[rev-vdW-DF2] NiBr2 in R-3m (remark: open d shells are described poorly without a U; only collinear orders in a small cell were searched): total magnetization per formula unit = 0.00 Bohr magnetons, max. atomic moment = 1.36 Bohr magnetons [experiment: ordered moment 2 μB (CdCl2 type, for Ni)]
[r2SCAN+rVV10//rev-vdW-DF2] alpha-Co in P6_3/mmc (remark: only collinear orders in a small cell were searched): total magnetization per formula unit = 1.76 Bohr magnetons, max. atomic moment = 1.76 Bohr magnetons [experiment: ordered moment 1.71 μB (powder, for Co)]
[r2SCAN+rVV10//rev-vdW-DF2] VCl4 in P2_1/c (remark: open d shells are described poorly without a U; only collinear orders in a small cell were searched): total magnetization per formula unit = 1 Bohr magnetons, max. atomic moment = 0.96 Bohr magnetons
[rev-vdW-DF2] Magnéli phase Ti6O11 in P-1 (remark: has imaginary modes; open d shells are described poorly without a U; only collinear orders in a small cell were searched): total magnetization per formula unit = 0.77 Bohr magnetons, max. atomic moment = 0.25 Bohr magnetons
[optB88-vdW//rev-vdW-DF2] β-TiCl3 (remark: has imaginary modes; open d shells are described poorly without a U; only collinear orders in a small cell were searched): total magnetization per formula unit = 0.17 Bohr magnetons, max. atomic moment = 0.14 Bohr magnetons
[optB88-vdW//rev-vdW-DF2] ZrBr2 in R-3 (remark: has imaginary modes; open d shells are described poorly without a U; only collinear orders in a small cell were searched): total magnetization per formula unit = 0.33 Bohr magnetons, max. atomic moment = 0.30 Bohr magnetons